DFT results

According to PBE+D3(BJ), ZrSn$_{4}$S$_{8}$Se$_{2}$ in P3m1 has a V/N of 23 Å^3/atom.
Experiment gives InN (P63mc) a volume of 15.39 Å³/atom (diffraction). At the DFT (PBEsol) level, indium mononitride in P$\bar{6}$m2 shows a V/N of 13 Å^3/atom.
Experiment gives GaN (P63mc) a volume of 11.52 Å³/atom (diffraction). According to DFT-LDA, rock-salt gallium mononitride has a V/N of 9 Å^3/atom.
In the lab, Ta5N6 (P63/mcm) shows a volume of 10.92 Å³/atom (diffraction). According to PET-OMAD-S (machine-learned potential), Ta$_{5}$N$_{6}$ in P6$_{3}$/mcm has a V/N of 11 Å^3/atom.
At the DFT (PBE) level, MoRe in Pm-3m (at 16 GPa) shows a V/N of 15 Å^3/atom.
At the PBE+D3(BJ) level, WMoS2Te2 in P3m1 (-1% biaxial strain in the (0001) plane) shows a V/N of 20 Å^3/atom.
At the rigid-ion Morse (force field) level, CrAl3O6 in R3 (at 1.5 GPa) shows a V/N of 9 Å^3/atom.
According to bond-order (force field), Cd$_{6}$Se$_{5}$Te in R3 (uniaxial [0001] strain of +3%) has a V/N of 29 Å^3/atom.
In experiments on unstrained LiOH (P4/nmm), the volume is 9.08 Å³/atom (diffraction). According to rev-vdW-DF2, anhydrous lithium hydroxide in P4/nmm (biaxially strained by +1% in the (001) plane) has a V/N of 9 Å^3/atom.
At the rev-vdW-DF2 level, Nb$_{2}$SSe$_{2}$Te in P3m1 (ordered, space group P3m1, 8% unlike pairs) shows a V/N of 22 Å^3/atom.
According to PET-OMAD-S (machine-learned potential), SiSn in Cc has a V/N of 26 Å^3/atom.
At the DFT (PBE) level, CrMnB$_{8}$ in C2/m shows a V/N of 7 Å^3/atom.
At the PET-OMat-S+D3(BJ) (machine-learned potential) level, Cs$_{2}$PbGeI$_{6}$ in P4/mmm (at a pressure of 1.5 GPa) shows a V/N of 43 Å^3/atom.
At the DFT (PBE) level, AuCdSb in F$\bar{4}$3m (uniaxial [001] strain of -1.2%) shows a V/N of 25 Å^3/atom.
At the PBE+D3(BJ) level, lithium aluminum iodide in P$\bar{4}$m2 shows a V/N of 33 Å^3/atom.
At the SevenNet-l3i5 (machine-learned potential) level, NiWMoAl in F$\bar{4}$3m shows a V/N of 14 Å^3/atom.
At the DFT-LDA level, NaCdP in P6$_{3}$mc shows a V/N of 24 Å^3/atom.
At the DFT (PBEsol) level, HfZr2TiO8 in C222 (+1% biaxial strain in the (001) plane) shows a V/N of 13 Å^3/atom.
According to DFT (PBE), RuCoNiSi$_{6}$ in P3m1 (uniaxial [11$\bar{2}$0] strain of +2%) has a V/N of 14 Å^3/atom.
When LiCl (Fm-3m) is measured, the volume is 17.00 Å³/atom (diffraction). At the DFT-LDA level, rock-salt lithium chloride in Fm$\bar{3}$m shows a V/N of 15 Å^3/atom.
At the r2SCAN meta-GGA level, half-Heusler ScNiBi in F$\bar{4}$3m shows a V/N of 20 Å^3/atom.
At the DFT-LDA level, InGa$_{2}$AlAs$_{4}$ in Cm shows a V/N of 24 Å^3/atom.
According to LAK, KSrFe4As4 in C2/m (+1% uniaxial strain along [001]) has a V/N of 19 Å^3/atom.
At the DFT (PBE) level, SnSi11 in C2 shows a V/N of 22 Å^3/atom.
At the SevenNet-l3i5 (machine-learned potential) level, CsLaZr$_{2}$O$_{6}$ in Amm2 shows a V/N of 15 Å^3/atom.
At the PET-OMat-S (machine-learned potential) level, PbCaH$_{4}$ in Pmn2$_{1}$ shows a V/N of 13 Å^3/atom.
Experimentally, IrO2 (P42/mnm) has a volume of 10.68 Å³/atom (diffraction). According to DFT (PBEsol), fluorite-type iridium(IV) oxide has a V/N of 10 Å^3/atom.
According to DFT (PBEsol), rhombohedral ordered In0.5Ga0.5AlSe3 in R3 (-1% uniaxial strain along [11-20]) has a V/N of 22 Å^3/atom.
According to DFT (PBEsol), HfVO4 in P-421m has a V/N of 11 Å^3/atom.
As measured, Se (P3121) has a volume of 27.26 Å³/atom (diffraction). At the optB88-vdW level, trigonal elemental selenium (remark: doubtful: it relaxed to a cell whose proportions differ from the given one's by over 8%) shows a V/N of 26 Å^3/atom.
At the PBE+D3(BJ) level, BiSbS$_{3}$ in Cm shows a V/N of 24 Å^3/atom.
When unstrained MoTe2 (P63/mmc) is measured, the volume is 24.96 Å³/atom (diffraction). At the DFT-LDA level, 2H-MoTe2 in P63/mmc (-2% biaxial strain in the (0001) plane) shows a V/N of 24 Å^3/atom.